Computed values

In the lab, SiC (P63mc) shows a volume of 10.34 Å³/atom (diffraction). Calculations on wurtzite SiC (hexagonal wurtzite as starting point) with LDA yield a mean atomic volume of 10.3 Å^3/atom.
Calculations on Na3Hg (Fm-3m) with LDA yield an electronic density of states near the Fermi level (within about 0.2 eV) of 0.374 states/eV per atom and a Fermi-surface average of v_F of 8.879 10⁵ m/s.
With PBE, we obtain for Pt2TiSi (Pmc21) a crystal density of 12.46 g/cc, a ⟨d_NN⟩ of 2.495 Å, a lattice constant a of 4.525 Å, a b lattice parameter of 4.929 Å, a c of 5.569 Å and a mean bond length between the Ti site and its 8 nearest neighbours of 2.786 Å.
With LDA, we obtain for Fe₂Ni (P3̄m1, trigonal) ((0001)-plane biaxial strain: -3.6%) an electronic density of states near the Fermi level (within about 0.2 eV) of 1.514 states/eV per atom, a Fermi-surface average of v_F of 2.502 10⁵ m/s, a spin polarisation in the vicinity of the Fermi level of -31.75 % and a highest spin magnetic moment among all atomic sites of 2.251 Bohr magnetons.
With PBE, we obtain for Ba₃Ti₂SnO₉ (P4/mmm, tetragonal) a mean atomic volume of 13.6 Å^3/atom.
Calculations on Mn₅SbO₁₂ (C2/m, monoclinic) ((001)-plane biaxial strain: +1.2%) with LDA+U yield a highest spin magnetic moment among all atomic sites of 3.447 Bohr magnetons.
Calculations on HfWSi₄ (F222, orthorhombic) with PET-MAD-S 1.6 (machine-learned potential) (remark: without LO-TO splitting) yield a highest Γ-point phonon frequency of 416 cm^-1.
With PBEsol, we obtain for a 2D sheet of CaSnO₂ an electron affinity χ of 1.82 eV.